Computed values

Within r²SCAN, InGaAlBAs4 [I-4] (on the lattice of InGaAlBP4) is found to have a calculated Eg (direct) of 1.192 eV. Within r²SCAN+SOC, CuY₃Zn₂ [P4/mmm] is found to have an average DOS within approximately ±0.2 eV of the Fermi level of 0.757 states/eV per atom. CrMoN [P4/nmm] was studied in HSE, where its formation energy from the elements equals 0.07 eV atom⁻¹. Within HISS, AuPtTi [P4/nmm] is found to have a calculated band gap Eg of 0.00 eV. Within HISS, Al₃PdTi₂ [R-3m] is found to have a calculated band gap Eg of 0.00 eV. HfOTe [P4/nmm] was studied in PBEsol on HSE06 bands+SOC, where its μp at 300 K (isotropic average) equals 117.8 cm²/Vs, its basal-plane hole mobility at 300 K equals 150.4 cm²/Vs and its c-axis hole mobility at 300 K equals 52.72 cm²/Vs. C₂Hf₃N₂Ti [P-6m2] was studied in GGA-PBEsol, where its resistivity ρ at 300 K equals 34.2 micro-ohm cm. Lu2Ti2O7 [C2/m] was studied in HSE06+BSE (remark: doubtful), where its Eb^exc of the direct-exciton ground state equals 1.086 eV, its EX (lowest bright state) equals 4.596 eV and its index of refraction at 589 nm (excitons included) equals 2.080. Within SevenNet-l3i5 (machine-learned potential), As₄Ga₅In₂Sb₃ [R3m] is found to have a GH of 20.13 GPa, a Hill Young's modulus EH of 52.22 GPa, a C11 of 69.84 GPa, a C12 of 28.20 GPa, a C13 of 27.66 GPa and a C33 of 80.48 GPa. Within PET-MAD-S 1.6 (machine-learned potential), Al₄MgSr [P6/mmm] (-2% uniaxial strain parallel to [11-20]) is found to have a strain energy of 2.161 meV atom⁻¹ and an axial stress under uniaxial loading (tensile positive) of -1.550 GPa. BiNaS₂ [R-3m] (using the CuBiS₂ cell parameters) was studied in GGA-PBEsol, where its calculated Eg (direct) equals 1.804 eV. When BiNaS2 (alloy, Fm-3m) is measured, the band gap is 1.4 eV (nanostructure, optical absorption). Within HSE, SmRh3B [Pm-3m] is found to have a calculated band gap Eg of 0.00 eV.